DFT results

HISS predicts that tetragonal Zn2Cd2MgTe5 in I-4m2 has a calculated VBM–CBM gap of 2.43 eV.
DFT-PBEsol predicts that cubic CuCa3Sr in Pm-3m (fixed SrCa3Pt cell) has a λ of 0.125 and an electronic mean free path at T = 300 K of 16.17 nm.
DFT-r2SCAN gives TiRuV2N4 in P3m1 a ρ of 6.022 g/cm^3, an average nearest-neighbor distance of 1.969 angstrom, an a-axis lattice constant of 3.389 angstrom, a lattice parameter c of 8.506 angstrom and an avg. NN distance at the Ru site (5 neighbors) of 2.077 angstrom.
DFT-PBEsol gives orthorhombic Pb3ZrO8 in C222 a bulk elastic modulus of 125 GPa.
HSE03 gives tetragonal CrRb2F5 in P4/mmm (+4.5% equibiaxial strain in (001)) a Γ-point frequency of the computational cell's topmost phonon branch of 617.3 cm⁻¹, a maximum spin magnetic moment on a single atom of 2.570 Bohr magnetons, a strain-induced change in total energy of 9.894 meV atom⁻¹ and a mean in-plane stress σ∥ (positive = tensile) of 1.686 GPa.
DFT-HSE06 predicts that tetragonal Ga5NAs4 in I-4 has a lowest ω_opt(Γ) (< 0 if imaginary) of 96.94 cm⁻¹.
AM05 predicts that TiNiCuAl in F-43m (at 4 GPa) has a DOS near EF (about ±0.2 eV) of 0.500 states/eV per atom and an average band velocity magnitude at EF of 3.139 10⁵ m/s.
DFT-PBEsol predicts that tetragonal zinc tin antimonide in I-42d has a cell volume per atom of 31.0 Å3/atom.
TASK predicts that tetragonal MgBeSi2P4 in I-4 has a calculated direct gap Eg,dir of 2.022 eV.
r2SCAN+D3(BJ) predicts that rhombohedral Sb2Se2Te in R-3m (remark: without LO-TO splitting) has a highest optical phonon frequency at Γ of 198 cm⁻¹.
r2SCAN+SOC predicts that monoclinic Rb2GeF2Cl4 in C2/m has a cell volume per atom of 25.4 Å3/atom.
DFT-PBEsol predicts that Zr2TiPd3Zn6 in Imm2 has a DOS near EF (about ±0.4 eV) of 0.447 states/eV per atom, a modulus of rigidity (Hill average) of 34.99 GPa, a polycrystalline Young's modulus (Hill) of 96.93 GPa, a Γ-point frequency of the computational cell's topmost phonon branch of 268.4 cm⁻¹, an energy relative to the composition-weighted average of TiPdZn2 and ZrPdZn2 in their F-43m forms of -0.845 meV atom⁻¹ and a Voigt-Reuss-Hill Poisson ratio ν_VRH of 0.385.
PET-OMAD-S (machine-learned potential) gives Ba2Lu2AgAuSe2Te4 in Amm2 a modulus of rigidity (Hill average) of 20.18 GPa, a polycrystalline Young's modulus (Hill) of 52.23 GPa, a Voigt-Reuss-Hill Poisson ratio ν_VRH of 0.294, an aggregate compressional wave velocity VP of 2.989 km s⁻¹, a polycrystalline transverse sound velocity of 1.615 km s⁻¹ and a Debye temperature derived from elastic moduli of 175.5 K.
DFT-HSE06 predicts that monoclinic Al2In2N3Sb in Pm (-1.5% equibiaxial strain in (100)) has a cell volume per atom of 16.1 Å3/atom.
DFT-r2SCAN gives orthorhombic GaInLi2Ag4 in Cmmm (fixed Ag4Zn2InGa cell) a DOS near EF (about ±0.2 eV) of 0.306 states/eV per atom.
CHGNet 0.3.0 (machine-learned potential) gives tetragonal cobalt distannide in I4/mcm (+1.5% [110] uniaxial strain) a cell volume per atom of 18.9 Å3/atom. In experiments on unstrained CoSn2 (I4/mcm), the volume is 18.42 Å³/atom (diffraction).